With LDA, we obtain for the β-Mn-type Mo3Al2C (110) surface a WF of 4.53 eV.
Calculations on the (110) surface of Hf4Ru5In in P4/mmm with r2SCAN yield a WF of 4.43 eV.
With r2SCAN+rVV10, we obtain for B6 Bi4 O15 in #15 an enthalpy of formation of -2.18 eV atom⁻¹.
Calculations on the (11-1) surface of Sr2GaSbO6 in C2/m with band alignment (HSE06, as a correction to r2SCAN+rVV10) (remark: from the mean of two faces 2.1 eV apart; about 2.1 eV less on a face of like energy) yield a ΔEc relative to InP (HSE06, most stable surface) of 1.49 eV.
With r2SCAN, we obtain for the Cr2 Fe1 Li3 O6 (11-2) surface in #12 an E_ads(H2O) on a metal or metalloid ion of -0.84 eV, an E_ads(CO) on a metal or metalloid ion of -0.71 eV and a CO adsorption energy minus H2O adsorption energy on a metal/metalloid cation of 0.12 eV.
With r2SCAN, we obtain for the Co2 Fe8 Si1 (001) surface in #12 a WF of 4.23 eV.
Calculations on Ge4 Se9 in #29 with r2SCAN+rVV10 yield a V/N of 29.2 A^3/atom. As measured, it has a volume of 28.94 Å³/atom (291 K, diffraction).
Calculations on Cs2SnAs2 in Ibam with an optimally tuned hybrid (PBE-based) yield a tuned short-range Fock exchange fraction α of 24.9 % and a spread of the WF selected for tuning of 3.84 Å².
Calculations on ScZr3Co2 in Cmme with r2SCAN yield a total magnetic moment per atom of 0.00 μ_B/atom.
Calculations on the (0001) surface of LiBC (lithium borocarbide) in #187 with r2SCAN yield a WF of 1.86 eV.
With r2SCAN+rVV10, we obtain for In2 Mg5 Sr1 in #71 a shear modulus μ of 22 GPa and a modulus of elasticity of 56 GPa.
With HSE06, we obtain for Cu1 Ga1 Hg2 S4 in #82 a calculated smallest valence-to-conduction band separation at the same k-point of 0.98 eV and a calculated energy gap including spin-orbit interaction of 0.97 eV.